DFT results

trigonal Ga₂Ge₂Te₅ (P3̄m1, No. 164) by rev-vdW-DF2 => ΔHf -0.14 eV per atom
rhombohedral Cl₂Zn (R3̄m, No. 166), at 1.5 gigapascals by PBE+D3(BJ) => volume change -5.287 %
hexagonal Cd₃MnY₁₀ (P6₃/mmc, No. 194) by DFT (PBE) => net spin moment 0.00 μB/atom
wurtzite GaN by DFT (PBE) => average volume per atom 11.8 A^3/atom [lab value: volume = 11.52 Å³/atom (diffraction)]
tetragonal GeO₈Si₂Zr (I4̄, No. 82) by DFT (PBE) (remark: doubtful) => hole effective mass mh* harmonically averaged over directions 1.364 mₑ
KCo2In9 (P6/mmm), at 2 GPa by vdW-DF => density of states N(E) averaged over approximately EF ± 0.4 eV 0.429 states/eV per atom
trigonal Al₂GaInN₄ (P3m1, No. 156) by DFT (PBEsol) => conduction-band effective mass 0.22 mₑ
trigonal GaIn₃Te₄ (P3m1, No. 156), biaxial ε∥ = -1%, (0001) plane by PBE+D3(BJ) => elastic strain energy 1.469 meV per atom, mean in-plane normal stress in the tension-positive convention -0.680 GPa
α-IrNa₂O₃, -2.4% uniaxial strain parallel to [010] by SevenNet-0 (machine-learned potential) => elastic strain energy 2.260 meV per atom, σ (uniaxial, tension positive) -2.521 GPa
TaVN2 (P-6), at 4.5 GPa by DFT (PBE) => lattice constant a 5.058 Å, c 5.615 Å, density 10.41 g cm⁻³, mean NN distance 2.010 Å, shortest center-to-vertex distance in the V coordination polyhedron 1.923 Å, largest V–ligand distance in the first coordination shell 2.077 Å
orthorhombic tridymite (SiO2) (C2221), +0.8% uniaxial strain along [100] by BKS (force field) => average volume per atom 15.0 A^3/atom [lab value: unstrained SiO2 (C2221): volume = 15.08 Å³/atom (diffraction)]
t-Te, biaxial ε∥ = +1.5%, (0001) plane by hybrid DFT (HSE06) (remark: doubtful: the step to a band edge, which was taken from another method's bands, may not hold here) => calculated bandgap 0.41 eV [lab value: unstrained Te (hexagonal, P3121): band gap = 0.32 eV (electrical conductivity)]
monoclinic LuO₈ScTa₂ (C2, No. 5), biaxial ε∥ = -2%, (001) plane by r2SCAN+rVV10 => calculated direct band gap 4.349 eV
periclase (MgO) by PET-OMat-S (machine-learned potential) => arithmetic mean of the Voigt and Reuss shear moduli 116.5 GPa, polycrystalline Young's modulus (Hill) 278.7 GPa, c11 271.5 GPa, c12 93.16 GPa, c44 139.4 GPa, νH 0.196 [lab value: shear modulus = 132 GPa (periclase, 298 K, polycrystalline average), Young's modulus = 300 GPa (298 K), C11 = 286 GPa (periclase, single crystal, 298 K), C12 = 93 GPa (cubic), C44 = 156 GPa (periclase, single crystal), Poisson's ratio = 0.18 (298 K)]
O₂V(B) by DFT (PBEsol) => average volume per atom 11.1 A^3/atom [lab value: volume = 11.42 Å³/atom (diffraction)]
CaC2-type BaC₂ by rSCAN => average volume per atom 23.3 A^3/atom